DFT results

According to DFT-HSE06, PdZn3Rb2F12 (R-3m) has a calculated minimum direct band gap of 2.69 eV and a calculated SOC-corrected band gap of 2.67 eV.
According to DFT-r2SCAN, SrGeN2 (C2/c) has an energy above the convex hull of 0.0 meV per atom, a cohesive energy of 4.55 eV atom⁻¹ and a density of 5.53 g/cm3.
According to DFT-HSE06, CoSr2Ge2O7 (P-421m) has a largest sphere-integrated Co moment magnitude of 2.51 Bohr magnetons. Experimentally, it has an ordered moment of 2.81 μB (for Co, 2.5 K, neutron powder diffraction).
At the DFT-r2SCAN level, Sn2Mg2Ca (I4/mmm) shows an average Bader volume of Ca of 17.3 Å3, an average Bader volume of Mg of 7.9 Å3 and an average Bader volume of Sn of 50.8 Å3.
At the DFT-r2SCAN level, Co4Nb9Ge (I4/mcm) shows a Nb 4d orbital occupancy per atom of 4.3, an E_F-referenced center of mass of the occupied Nb 4d partial DOS of -2.14 eV, a Co 3d orbital occupancy per atom of 7.7, an E_F-referenced center of mass of the occupied Co 3d partial DOS of -2.18 eV, a Ge 4s orbital occupancy per atom of 1.2 and an E_F-referenced center of mass of the occupied Ge 4s partial DOS of -9.50 eV.
According to DFT-r2SCAN, Sn2PdMg (P21/m) has a σ_abs/V for a small spherical nanoparticle in water at λ = 400–700 nm of 13 μm²/μm³ and a σ_abs/V for a small spherical nanoparticle in water at λ = 700–1350 nm of 3.9 μm²/μm³.
According to r2SCAN+rVV10, SrCa2AgN (P4/mmm) has an imaginary part of the interband dielectric function at 3 eV of 8.8 and an imaginary part of the interband dielectric function at 5 eV of 3.5.
According to r2SCAN+rVV10, La3As2Se (P-3m1) has an imaginary part of the interband dielectric function at 3 eV of 6.0 and an imaginary part of the interband dielectric function at 5 eV of 7.5.
At the DFT-HSE06 level, CrMgCsF6 (P312) shows a calculated VBM–CBM gap of 5.92 eV.
According to DFT-r2SCAN, Ag2ZnIn (P4/mmm) has an In 5p orbital occupancy per atom of 2.5 and an E_F-referenced center of mass of the occupied In 5p partial DOS of -3.65 eV.
According to DFT-r2SCAN, Sc3RhPt2 (Cmmm) has a σ_abs/V for a small spherical nanoparticle in water at λ = 400–700 nm of 29 μm²/μm³ and a σ_abs/V for a small spherical nanoparticle in water at λ = 700–1350 nm of 5.8 μm²/μm³.
At the DFT-r2SCAN level, Mg6Ca6Ba (Immm) shows a R at λ = 450 nm of 60 %, a R at λ = 550 nm of 66 %, a R at λ = 633 nm of 76 % and a R at λ = 650 nm of 77 %.
According to DFT-r2SCAN, Gd2Ba2Si4O13 (C2/c) has a B_0 of 89 GPa.
According to DFT-r2SCAN, HgLi2SiO4 (I-42m) has a valence-band separation E_v1 − E_v2 of 0.98 eV.
According to DFT-r2SCAN, MoV2 (Fmmm) has a N(E_F) of 1.04 per eV per atom.
According to DFT-r2SCAN, Ni5Pd6Cu (Immm) has a N(E_F) of 1.11 per eV per atom.